aluminum hydride (R-3c), under an applied pressure of 1.5 GPa
functional: LDA
modulus of rigidity (Hill average): 53.38 GPa
Hill-averaged Young's modulus: 117.8 GPa
c11: 107.2 GPa
c12: -0.83 GPa
c13: 26.36 GPa

zinc telluride (F-43m)
functional: PBEsol
modulus of rigidity (Hill average): 24.17 GPa
Hill-averaged Young's modulus: 62.75 GPa
c11: 72.72 GPa
c12: 41.28 GPa
c44: 32.25 GPa
highest zone-center phonon frequency of the computed cell: 185.5 cm^-1
experiment: shear modulus = 23.4 GPa, Young's modulus = 61.3 GPa (bulk sample, nanoindentation), C11 = 72.2 GPa (cubic), C12 = 40.78 GPa (cubic, single crystal, 298 K), C44 = 31.15 GPa (cubic, single crystal, 298 K)

Pd (Fm-3m)
functional: PBEsol
modulus of rigidity (Hill average): 51.29 GPa
Hill-averaged Young's modulus: 142.0 GPa
c11: 243.3 GPa
c12: 186.1 GPa
c44: 75.82 GPa
highest zone-center phonon frequency of the computed cell: 226.6 cm^-1
experiment: shear modulus = 44.1 GPa (polycrystal, 293 K), Young's modulus = 115 GPa, C11 = 227 GPa (cubic, single crystal, 298 K, adiabatic), C12 = 177.1 GPa (single crystal, 293 K, ultrasonic), C44 = 71.2 GPa (0 K, low-temperature limit)

GaAlPSb (Pmm2)
functional: PBEsol
modulus of rigidity (Hill average): 37.33 GPa
Hill-averaged Young's modulus: 94.27 GPa
ν_VRH: 0.263
theoretical Vickers hardness (H_v, empirical model): 5.637 GPa
longitudinal wave velocity of the polycrystalline aggregate: 5.215 km/s

half-Heusler TiNiGe (F-43m)
functional: PET-OMAD-S (machine-learned potential)
modulus of rigidity (Hill average): 82.63 GPa
Hill-averaged Young's modulus: 209.2 GPa
c11: 249.9 GPa
c12: 98.47 GPa
c44: 87.61 GPa
ν_VRH: 0.266

InBPSb (R3m), +1.5% (0001) biaxial strain
functional: PBEsol
modulus of rigidity (Hill average): 44.84 GPa
Hill-averaged Young's modulus: 110.7 GPa
c11: 129.2 GPa
c12: 33.82 GPa
c13: 32.58 GPa

HfAl3 (Fmmm)
functional: PET-OMAD-S (machine-learned potential)
modulus of rigidity (Hill average): 80.83 GPa
Hill-averaged Young's modulus: 192.6 GPa
c11: 187.2 GPa
c12: 83.71 GPa
c13: 49.44 GPa
c33: 197.3 GPa

Pd2GeSi (Pmm2)
functional: MACE-MPA-0 (machine-learned potential)
modulus of rigidity (Hill average): 41.46 GPa
Hill-averaged Young's modulus: 111.8 GPa
c11: 137.3 GPa
c12: 112.5 GPa
c13: 93.30 GPa
c33: 259.5 GPa

GaAl3As4 (P-43m)
functional: PET-OMAD-S (machine-learned potential)
modulus of rigidity (Hill average): 36.62 GPa
Hill-averaged Young's modulus: 92.77 GPa
c11: 98.67 GPa
c12: 50.10 GPa
c44: 48.22 GPa
ν_VRH: 0.267

sodium iodide (Fm-3m)
functional: PBE
modulus of rigidity (Hill average): 8.45 GPa
Hill-averaged Young's modulus: 21.43 GPa
c11: 30.35 GPa
c12: 7.96 GPa
c44: 6.99 GPa
ν_VRH: 0.268
experiment: shear modulus = 8.5 GPa (polycrystal, 298 K), Young's modulus = 21.85 GPa (NaCl structure, polycrystal, 298 K, Voigt-Reuss-Hill average of single-crystal constants, from single-crystal elastic constants), C11 = 30.07 GPa (cubic, single crystal, 300 K), C12 = 9 GPa (single crystal), C44 = 7.33 GPa (300 K), Poisson's ratio = 0.27 (polycrystal, 298 K)

ZnHgSeTe (R3m)
functional: PET-OMAD-S (machine-learned potential)
modulus of rigidity (Hill average): 15.87 GPa
Hill-averaged Young's modulus: 42.80 GPa
c11: 67.23 GPa
c12: 32.83 GPa
c13: 34.55 GPa
c33: 88.33 GPa

HfTi2B6 (R-3m)
functional: PBEsol
modulus of rigidity (Hill average): 260.2 GPa
Hill-averaged Young's modulus: 586.9 GPa
highest zone-center phonon frequency of the computed cell: 897.0 cm^-1
mixing energy relative to TiB2 and HfB2 in the P6/mmm structure: 26.11 meV/atom
ν_VRH: 0.128
longitudinal wave velocity of the polycrystalline aggregate: 9.306 km/s

CuAu-I GaAlAs2
functional: PBEsol
modulus of rigidity (Hill average): 41.21 GPa
Hill-averaged Young's modulus: 103.5 GPa
ν_VRH: 0.256
theoretical Vickers hardness (H_v, empirical model): 6.222 GPa
longitudinal wave velocity of the polycrystalline aggregate: 5.285 km/s

aluminum antimonide (F-43m)
functional: PBEsol
modulus of rigidity (Hill average): 29.18 GPa
Hill-averaged Young's modulus: 74.14 GPa
c11: 80.79 GPa
c12: 40.39 GPa
c44: 37.33 GPa
experiment: shear modulus = 31.9 GPa, Young's modulus = 79.4 GPa (zincblende, isotropic polycrystal average), C11 = 87.7 GPa, C12 = 43.41 GPa (single crystal, 298 K), C44 = 41.6 GPa (cubic ZnS structure)

fluorite-type SrCl2 (Fm-3m)
functional: PET-OMAD-S (machine-learned potential)
modulus of rigidity (Hill average): 14.50 GPa
Hill-averaged Young's modulus: 38.43 GPa
c11: 70.65 GPa
c12: 19.53 GPa
c44: 9.74 GPa
ν_VRH: 0.325
experiment: shear modulus = 16.1 GPa (fluorite), C11 = 70.2 GPa, C12 = 16 GPa (fluorite, single crystal, 300 K, ultrasonic), C44 = 9.45 GPa (fluorite, single crystal, 300 K, ultrasonic), Poisson's ratio = 0.327 (fluorite, 298 K, Hill average of single-crystal constants, Brillouin scattering elastic constants)

Ga4Sb3P (P-43m)
functional: PET-OMAD-S (machine-learned potential)
modulus of rigidity (Hill average): 29.93 GPa
Hill-averaged Young's modulus: 75.83 GPa
highest zone-center phonon frequency of the computed cell: 305.5 cm^-1
mixing energy relative to GaSb and GaP in the F-43m structure: 39.17 meV/atom
ν_VRH: 0.267
theoretical Vickers hardness (H_v, empirical model): 4.519 GPa